Computed values

r2SCAN meta-GGA predicts that SnAg (Pm-3m) has a mean atomic volume of 22.1 Å³ per atom. r2SCAN+D3(BJ) gives RuO4 (C2/c) a mean atomic volume of 14.6 Å³ per atom. MACE-MPA-0 (machine-learned potential) predicts that NiPd4Mg5 (P4/mmm) (remark: doubtful: it relaxed to a cell whose proportions differ from the given one's by over 8%) has a mean atomic volume of 15.7 Å³ per atom. TM predicts that TiTaMoCo (F-43m) has a mean atomic volume of 14.7 Å³ per atom. DFT (PBEsol) predicts that Zn2HgMg2Te5 (I-4m2) has a mean atomic volume of 31.4 Å³ per atom. DFT (PBEsol) gives Ag2BaGeS3Se (P21) (biaxial ε_∥ = -1%, (100) plane) a mean atomic volume of 23.7 Å³ per atom. r2SCAN+SOC gives RhNb3 (Cmcm) a mean atomic volume of 16.8 Å³ per atom. In experiments on RhNb3 (Pm-3n), the volume is 16.73 Å³/atom (diffraction). r2SCAN meta-GGA gives Al3N2As (I-4m2) (biaxial ε_∥ = -0.75%, (001) plane) a mean atomic volume of 13.6 Å³ per atom. HSE06 hybrid DFT gives TiMn2ZnO6 (R3) (biaxial ε_∥ = +1.5%, (0001) plane) a mean atomic volume of 10.4 Å³ per atom. PET-OMat-S (machine-learned potential) gives SnAuCuAg (Pmmm) a mean atomic volume of 17.9 Å³ per atom. PET-OMat-S (machine-learned potential) predicts that Co4CuSe8 (F-43m) (-1% biaxial strain in the (111) plane) has a mean atomic volume of 18.8 Å³ per atom. r2SCAN meta-GGA predicts that Ti2WZr2C5 (R3m) (uniaxial strain ε = +1% along [0001]) has a mean atomic volume of 11.4 Å³ per atom. DFT (PBEsol) predicts that SnHgCuLiTe4 (I-4) has a mean atomic volume of 30.7 Å³ per atom. r2SCAN+rVV10+SOC predicts that BaSrSbI (R3m) has a mean atomic volume of 42.2 Å³ per atom. DFT (PBEsol) gives MgCd2Te3 (Cc) (-0.5% uniaxial strain along [010]) a mean atomic volume of 33.6 Å³ per atom. r2SCAN meta-GGA predicts that AuSn (Pm-3m) has a mean atomic volume of 21.7 Å³ per atom. Measurements on AuSn (P63/mmc) find a volume of 22.35 Å³/atom (diffraction).